First-principles data

Within PBE, Zn2SSe in P3m1 (P3m1 order with 25% unlike pairs) is found to have a mass per unit volume of 4.591 g/cm3, a mean NN distance of 2.399 Å, a lattice parameter a of 3.951 Å and a c-axis length of 25.88 Å.
WMoS4 in R3m (+0.75% uniaxial strain along [1-100]) was studied in PBE+D3(BJ), where its mean transverse normal strain equals -0.158 %.
Sn4SSe7 in Pm was studied in PBE+D3(BJ), where its formation energy per atom equals -0.38 eV atom⁻¹.
Hf2S3Te in P3m1 was studied in PBE+D3(BJ), where its atomic volume equals 23.0 Å3/atom.
Within PBEsol, Cu2InGaSe4 in I-4 (+1.5% uniaxial strain along [001]) is found to have a mean transverse normal strain of -0.587 %.
Within PBEsol, AlGaO3 in R3c (+0.5% uniaxial strain along [0001]) is found to have a CBM effective mass of 0.33 m0.
Within PBEsol, Fe9CoPd2 in P4/mmm is found to have a DOS near E_F (about ±0.4 eV) of 0.863 states/eV per atom, a spin polarization around the Fermi energy of -42.57 % and a largest single-site spin moment (m_max) of 2.806 μB.
MoGe2 in Pnma (+3% biaxial strain in the (001) plane) was studied in PBEsol, where its maximum first-shell bond length around molybdenum equals 2.827 Å and its ε_⊥ (normal to the (001) plane) equals -1.500 %.
Hg2SSe in P-4m2 (+1% biaxial strain in the (001) plane) was studied in MACE-MPA-0 (machine-learned potential), where its E_strain equals 0.587 meV atom⁻¹ and its mean in-plane normal stress in the tension-positive convention equals 0.320 GPa.
GePb2C2 in R3m was studied in LDA, where its DOS near E_F (about ±0.2 eV) equals 0.132 states/eV per atom.
L10 GaMn was studied in LDA (remark: not the ground state), where its total magnetic moment per atom equals 0.00 μ_B/atom.
Within r2SCAN+rVV10, Pb2ZnF6 in I4/mmm (at 5 GPa) is found to have an atomic volume of 12.8 Å3/atom.
Within SevenNet-l3i5 (machine-learned potential), Zn6S5Se in P3m1 (-1% biaxial strain in the (0001) plane) is found to have an atomic volume of 20.5 Å3/atom.
Ga2PAs in Cm (-0.8% uniaxial strain along [001]) was studied in GFN1-xTB (tight binding), where its atomic volume equals 23.1 Å3/atom.
Within GW (G₀W₀@PBE), GeSiO4 in Cmmm (+2.4% uniaxial strain along [100]) is found to have a calculated bandgap energy of 4.91 eV.
Se in P3121 (+2% uniaxial strain along [11-20]) was studied in PBE+D3(BJ), where its lowest zone-centre optic mode frequency (negative when imaginary) equals 123.5 cm^-1.
Within PBEsol, RuPd in P4/mmm is found to have a DOS near E_F (about ±0.2 eV) of 1.563 states/eV per atom and a Fermi velocity averaged over the Fermi surface of 3.746 10⁵ m/s.
Al3As2Sb in I-4m2 (+2% biaxial strain in the (001) plane, other dimensions held) was studied in r2SCAN, where its low-frequency dielectric constant equals 11.3.
Measurements on GaP (F-43m) find a highest zone-centre phonon of 367.3 cm⁻¹ (zinc blende, 300 K, Raman scattering). Within PET-OMat-S (machine-learned potential), GaP (remark: without LO-TO splitting) is found to have an ω_max(Γ) of 346 cm^-1.
Within PBE+D3(BJ), WMoSe3Te in Imm2 (remark: doubtful) is found to have a CBM effective mass of 0.48 m0.
GeSn2ZnO4 in Imm2 (at 3 GPa) was studied in r2SCAN+rVV10, where its atomic volume equals 14.8 Å3/atom.
Within MACE-MPA-0+D3(BJ) (machine-learned potential), Zn2PCl in P3m1 is found to have an atomic volume of 22.3 Å3/atom.
Within vdW-DF-cx, bcc Ag is found to have a Fermi velocity averaged over the Fermi surface of 13.99 10⁵ m/s, an elastic constant C11 of 107.2 GPa, an elastic constant C12 of 114.3 GPa and an elastic constant C44 of 72.94 GPa.
Within MACE-MPA-0 (machine-learned potential), MgCdZn2Te4 in Cm (remark: without LO-TO splitting) is found to have an ω_max(Γ) of 239 cm^-1.
Si3Ge2Sn in P3m1 (-2.4% biaxial strain in the (10-10) plane) was studied in SevenNet-0 (machine-learned potential), where its E_strain equals 8.761 meV atom⁻¹ and its mean in-plane normal stress in the tension-positive convention equals -2.428 GPa.
Within PBE, Ba3Ti2SnO9 in Pmm2 (+1.6% uniaxial strain along [100]) is found to have an atomic volume of 14.0 Å3/atom.
CSi2 in P3m1 was studied in PET-OMat-S (machine-learned potential), where its formation energy per atom equals 0.48 eV atom⁻¹.
Within GW (G₀W₀@PBE), Al4SbAs3 in P-43m (+3% uniaxial strain along [001]) is found to have a calculated bandgap energy of 1.21 eV.
Within GFN1-xTB (tight binding), a sheet of C (+0.8% biaxial strain in its plane) (remark: without LO-TO splitting) is found to have an ω_max(Γ) of 1454 cm^-1.
Within PBEsol, Fe2Co in R32 (-2.25% biaxial strain in the (0001) plane, other dimensions held) (remark: doubtful) is found to have an E_strain of 25.95 meV atom⁻¹.
Within PBE, AlIn2GaO6 in R3 is found to have a G_H of 76.18 GPa, an aggregate Young's modulus Y (VRH) of 200.0 GPa, an elastic constant C11 of 313.4 GPa, an elastic constant C12 of 153.2 GPa and an elastic constant C13 of 106.6 GPa.
Within SevenNet-0 (machine-learned potential), ScInSi2O7 in C2 (at 3 GPa) is found to have an atomic volume of 11.9 Å3/atom.